DFT results

- Sr9Ca17ZnO27 (R3m): DFT-r2SCAN density 4.10 g/cm³, energy above competing phases 44 meV/atom, cohesive energy 5.44 eV/atom
- (111̄) AgSn₂As₃ surface (Cc): r²SCAN+rVV10 surface energy 0.65 J/m²
- alpha-P4S3 (Pnma), (001) surface: r²SCAN+rVV10 surface energy 0.15 J/m²
- AgCd₂AlTe₄ (I4̄2m): DFT-HSE06 calculated least direct gap 1.82 eV
- FeAl₂ (Cm), nonmagnetic calculation: DFT-r2SCAN calculated band gap 0.32 eV
- PdSe (palladium(II) selenide) (P4₂/m): r²SCAN+rVV10 net magnetic moment 0.00 μB per atom
- (011) LaCo₃Si₂ surface (Imma), nonmagnetic calculation: DFT-r2SCAN surface energy 2.04 J/m²
- Na₂SiO₃ (sodium metasilicate) (Cmc2₁): DFT-HSE06 net magnetic moment 0.00 μB per atom
- InAl4Sb5 (Imm2): DFT-HSE06 calculated band gap 1.60 eV
- Ga₂Ti₅N₃ (R3̄m), neutral nitrogen monovacancy: DFT-r2SCAN change of the net moment by a vacancy 0.00 μB
- CsCl-type LiAg: DFT-r2SCAN formation energy -0.16 eV per atom
- Zn3Mn9O16 (P-4m2): DFT-r2SCAN (remark: the magnetic order is undecided) largest atomic moment 3.91 μB, magnetisation 0.19 T, lead of parallel spins over the best other order -73 meV per magnetic atom
- ordered Cd₀.₂Zn₀.₈O (Cmc2₁): DFT-r2SCAN net magnetic moment 0.00 μB per atom
- La₅Sn₂O₁₂ (C2/m): DFT-r2SCAN largest atomic moment 0.15 μB, magnetisation 0.04 T, size of the spin polarisation at Fermi level 97 %
- SrPd₂Sb (Pnma): DFT-r2SCAN density 7.77 g/cm³, energy above competing phases 14 meV/atom, cohesive energy 3.97 eV/atom, states at Fermi level 0.34 per eV per atom
- NaSi₂N₃ (Cmc2₁): DFT-HSE06 net magnetic moment 0.00 μB per atom
- HgBiP (P3m1): r²SCAN+rVV10 formation energy 0.14 eV per atom
- La₃BiTe₂ (Cmmm): r²SCAN+rVV10 calculated band gap 0.00 eV
- (001) Cs₄Mn₃Cl₁₀ surface (I4/mmm): the study of adsorption in HSE06+D4 (starting from r²SCAN's structures) adsorption energy of CO by HSE06+D4 -0.14 eV
- CrTiBr₆ (P3̄1c): r²SCAN+U+rVV10 barrier to sliding 1.40 meV/Å², barrier to sliding, at the harder gap if there are two 1.40 meV/Å²
- (001) Li₂BaGeO₄ surface (I4̄2m): r²SCAN+rVV10 surface energy 0.93 J/m²
- Tl₂CdTe₂ (P2₁/c): DD-RSH-CAM with spin-orbit coupling calculated band gap 1.28 eV
- MgO (Fm-3m), no spin: DFT-r2SCAN formation energy -2.97 eV per atom [experimental value: MgO (Fm-3m): formation enthalpy -3.118 eV/atom (298 K, Kubaschewski thermochemical tables)]
- α-lithium aluminum hydride (P2₁/c): DFT-HSE06 calculated least direct gap 6.05 eV, density 0.93 g/cm³, energy above competing phases 20 meV/atom [experimental value: density 917 kg/m³ (298 K)]